Computed values

r²SCAN run on Ag₁₂GaSn₃ (P4/mmm), neutral Ag-site vacancy (site 1 of 5), 32 atoms per supercell, pure elements as reference finished: E_form = 0.7 eV
MACE-MPA-0 (machine-learned potential) run on Ga₄Al₃P₂As₅ (Cm), neutral As-site vacancy (site 5 of 5), 42 atoms per supercell, pure elements as reference finished: E_form = 3.2 eV
r²SCAN run on KLiMgO2 (C2/m), neutral O vacancy (5-fold site), 30-atom cell finished: mean outward relaxation of the nearest neighbours around the defect = 0.055 Å, maximum atomic displacement in the host lattice = 0.119 Å
GGA-PBEsol run on Ti5Al2N3 (R-3m), neutral Al-on-N antisite (site 1 of 2), 40-atom cell, from the pure elements finished: E_form = 8.8 eV
HSE run on ZrCuSiAs-type LaZnAsO, Cu on the Zn site, substituted fraction x = 1/8 finished: calculated ε(lowest unoccupied) − ε(highest occupied) = 0.000 eV
HSE run on SrAl2As2 (R-3m), neutral Al vacancy, 35-atom cell, from the pure elements (remark: doubtful: it includes the strain energy of another functional's geometry) finished: E_form = 2.6 eV
DD-r2SCANH run on Mg₃Ga₂SnO₈ (Cm), neutral Sn self-interstitial, supercell of 28 atoms finished: calculated widest band gap in the vicinity of the Fermi level = 2.614 eV, calculated ε(lowest unoccupied) − ε(highest occupied) = 2.614 eV
PET-OMat-S (machine-learned potential) run on MgZnSe₂ (Pna2₁) finished: lowest optical phonon frequency at Γ (imaginary shown as negative) = 52.90 cm^-1
HSE run on Al₇PSb₆ (I4̄m2), neutral P-on-Al antisite (site 1 of 4), supercell of 28 atoms finished: calculated widest band gap in the vicinity of the Fermi level = 0.244 eV, calculated ε(lowest unoccupied) − ε(highest occupied) = 0.000 eV
HISS run on (112̄0)-oriented BeZn₄S₅ surface (R3m), film 7.4 angstroms in thickness finished: calculated minimum direct energy gap = 4.382 eV
HSEsol run on Sr₂Pt₃AuAs₄ (P4̄m2), neutral Sr-on-Au antisite, supercell of 40 atoms finished: electronic DOS in a window of about ±0.4 eV centered on the Fermi energy = 0.280 states/eV per atom
SevenNet-0 (machine-learned potential) run on Sr₂Cu₃AuSn₄ (P1) finished: modulus of rigidity (Hill average) = 15.25 GPa, Young's modulus E in the Hill approximation = 41.89 GPa, highest Γ-point phonon frequency of the simulation cell = 177.5 cm^-1, enthalpy of mixing ΔH_mix from the C2/m end members SrCu₂Sn₂ and SrAu₂Sn₂ = 0.739 meV atom⁻¹, Poisson's ratio (Voigt–Reuss–Hill average) = 0.374, polycrystalline longitudinal elastic wave velocity vl = 3.214 km/s
HSE run on Fe₄TiSi₃ (P4/mmm), Ge on the Si site (site 3 of 3), substituted fraction x = 1/12 finished: calculated widest band gap in the vicinity of the Fermi level = 1.068 eV, calculated ε(lowest unoccupied) − ε(highest occupied) = 1.068 eV
TASK run on Ge₇C (Imm2), Mn on the Ge site (site 5 of 7), substituted fraction x = 1/28 (remark: doubtful: the moment doesn't fit the electron count, so bands are partly filled on this k-mesh) finished: total magnetization of the cell = 3.656 Bohr magnetons, maximum site-projected spin moment = 3.774 Bohr magnetons
HSEsol run on D022 niobium trialuminide (I4/mmm), W on the Al site (site 2 of 2), substituted fraction x = 1/27 finished: electronic DOS in a window of about ±0.4 eV centered on the Fermi energy = 0.255 states/eV per atom
GGA-PBEsol run on ZrSiO4 (I41/amd), Ir substituting for Zr, 1 in 6 finished: total magnetization of the cell = 0.999 Bohr magnetons, maximum site-projected spin moment = 0.664 Bohr magnetons
r²SCAN run on NbWMn₄ (F4̄3m), Zr on the W site, substituted fraction x = 1/4 (remark: doubtful) finished: energy of substitution = -0.7 eV
HSE run on PdCoGe (P6̄2m) (remark: not the ground state) finished: electronic DOS in a window of about ±0.4 eV centered on the Fermi energy = 0.311 states/eV per atom, spin polarisation of the electronic states near the Fermi level = 4.15 %, maximum site-projected spin moment = 1.990 Bohr magnetons
GGA-PBEsol run on CoNiCuSi (F-43m), Mn substituting for Co, 1 in 8 finished: electronic DOS in a window of about ±0.4 eV centered on the Fermi energy = 0.635 states/eV per atom, spin polarisation of the electronic states near the Fermi level = -0.35 %
LDA run on (112̄0)-oriented Ti₂InN surface (R3̄m), film 6.1 angstroms in thickness finished: calculated Eg = 0.0 eV; vs experiment: bulk Ti2InN (Cr2AlC type, P63/mmc): band gap 0 eV (a metal, no gap)
HSE run on ScHfIrPd (F-43m), neutral Hf-on-Pd antisite, 32-atom cell finished: electronic DOS in a window of about ±0.4 eV centered on the Fermi energy = 0.619 states/eV per atom
HSE run on SnGe₅Te₆ (Pm) finished: calculated widest band gap in the vicinity of the Fermi level = 0.777 eV, calculated ε(lowest unoccupied) − ε(highest occupied) = 0.777 eV
WC run on TaRhAl2 (P4/mmm) (remark: doubtful: it includes the strain energy of another functional's geometry) finished: formation energy from the elements = -0.6 eV/atom
GGA-PBEsol run on CdPtSi (Pnma) finished: formation energy from the elements = -0.4 eV/atom
r²SCAN run on Cu2ZnGeTe4 (I-42m) finished: a = 6.027 Å, cell length c = 11.98 Å, density = 5.919 g/cm³, ⟨dNN⟩ = 2.580 Å, mean interatomic distance between tellurium and its 4 nearest neighbouring atoms = 2.605 Å; vs experiment: a = 5.999, c = 11.918 Å (powder X-ray diffraction), density 6.067 g/cm³ (stannite, 300 K, X-ray)
HSEsol run on (101̄1)-oriented Ta₂MoN₃ surface (P6̄2m), film 9.7 angstroms in thickness finished: electronic DOS in a window of about ±0.2 eV centered on the Fermi energy = 0.236 states/eV per atom
optB88-vdW run on SrMgPt₂Zn (I4̄m2), neutral Zn-on-Mg antisite, 25 atoms per supercell, pure elements as reference (remark: doubtful: it includes the strain energy of another functional's geometry) finished: E_form = 0.3 eV
GGA-PBEsol run on Ta2Fe6B (Fm-3m), neutral B vacancy, 36-atom cell (remark: doubtful) finished: total magnetization of the cell = 10.11 Bohr magnetons
GGA-PBEsol run on BaGe3 (I4/mmm), Sr substituting for Ba (12-fold site), 1 in 8 finished: energy of substitution = 0.2 eV
PET-MAD-S 1.6 (machine-learned potential) run on MgSn₄Te₅ (R3̄m) finished: volume per atom = 31 Å³/atom
optB88-vdW run on ScIn₆GaN₈ (C2/m), neutral In-site vacancy (site 1 of 3), 32 atoms per supercell, pure elements as reference (remark: doubtful: it includes the strain energy of another functional's geometry) finished: E_form = 4.2 eV
HSE06+D3(BJ) run on AgBrCl (Cm), sheet, 3 layers finished: electronic DOS in a window of about ±0.2 eV centered on the Fermi energy = 0.672 states/eV per atom